Simulation summary

* LaTeO (space group Cmce): LAK (remark: doubtful: it includes the strain energy of another functional's geometry) ΔH_f -2.60 eV per atom
* Sc2Hf4AsP (space group Amm2), 1 + 1 superlattice: r2SCAN average DOS within approximately ±0.4 eV of the Fermi level 0.743 states/eV per atom
* trigonal FePdNi4 (space group P-3m1), (2,2) superlattice: PBEsol (remark: doubtful) net magnetization 0.90 μ_B/atom
* orthorhombic TiVB2 (space group Amm2), (3,3) superlattice: PBEsol cell volume per atom 9.6 Å³/atom
* monoclinic BaSrO8 (space group P2/m), (2,2) superlattice: PBEsol (remark: doubtful: the cells may differ in a second way, such as a distortion that only some of them made, so their differences needn't come from the stated change) ΔH_f -1.10 eV per atom
* PdAgAuSe (space group C2/m), 2 + 2 superlattice: PET-OMAD-S (machine-learned potential) cell volume per atom 17.6 Å³/atom
* hexagonal ScHBr2 (space group P63/mmc): MS0 conduction-band effective mass 1.73 m0
* orthorhombic In2Al2PNSb2 (space group Pmm2), (1,1) superlattice: r2SCAN average nearest-neighbor distance around N (CN = 4) 2.202 Å
* cubic TmCd3 (space group Pm-3m): LDA+U cell volume per atom 22.3 Å³/atom; vs experiment: TmCd3 (Cmcm): volume 22.60 Å³/atom (diffraction)
* beta-molybdenum diboride: WC (remark: doubtful: it includes the strain energy of another functional's geometry) ΔH_f -0.51 eV per atom; vs experiment: MoB2 (hexagonal, P6/mmm): formation enthalpy -96.3 kJ/mol (298 K)
* orthorhombic scandium orthoniobate (space group P21212): mTASK hole effective mass (harmonic mean over directions) 1.781 m0
* tetragonal MnFeNi4GaSi (space group P4/mmm), (1,1) superlattice: HSEsol average DOS within approximately ±0.4 eV of the Fermi level 0.198 states/eV per atom, spin polarization near the Fermi level 18.80 %, maximum spin magnetic moment on a single atom 3.953 μB
* tetragonal Ti2RhAu3 (space group P4mm): PBEsol ΔH_f -0.54 eV per atom
* tetragonal PdPtNi2Ge2 (space group P4mm), (1,1) superlattice: PET-OMat-S (machine-learned potential) VRH shear modulus G 40.87 GPa, VRH-averaged elastic modulus E 113.6 GPa, highest zone-center phonon frequency of the computed cell 279.3 cm^-1, ν_H 0.390, isotropic aggregate V_P 4.483 km/s, polycrystalline transverse sound velocity 1.905 km/s
* tetragonal Y2Co3RuSi4 (space group P-4m2): PBEsol cell volume per atom 14.8 Å³/atom
* Ba4GeP (space group P4/mmm): r2SCAN+SOC average DOS within approximately ±0.4 eV of the Fermi level 0.524 states/eV per atom
* orthorhombic Co4Ni (space group Immm): PBEsol average DOS within approximately ±0.4 eV of the Fermi level 1.136 states/eV per atom, spin polarization near the Fermi level -61.53 %, maximum spin magnetic moment on a single atom 1.624 μB
* orthorhombic yttrium orthotantalate (space group Cmc21): GW (G₀W₀@r2SCAN) calculated E_gap 5.44 eV; vs experiment: YTaO4 (phase not stated): optical gap 5.0 eV (luminescence excitation spectrum)
* CrCoSi (space group P63/mmc): LAK net magnetization 1.03 μ_B/atom
* tetragonal MgNd2CoCd (space group P4/mmm): HSE06 net magnetization 1.30 μ_B/atom
* monoclinic BiSbNb2O8 (space group Cm), (2,2) superlattice: HSE06 calculated E_gap 3.19 eV
* rock-salt indium(III) arsenide: rSCAN average DOS within approximately ±0.4 eV of the Fermi level 0.497 states/eV per atom
* fluorite-type platinum dialuminide: HSEsol calculated E_gap 0.00 eV; vs experiment: band gap 0 eV (a metal, no gap)
* Mg2Ag2AsP (space group P4mm), 3 + 3 superlattice: LDA (remark: doubtful: it includes the strain energy of another functional's geometry) ΔH_f -0.27 eV per atom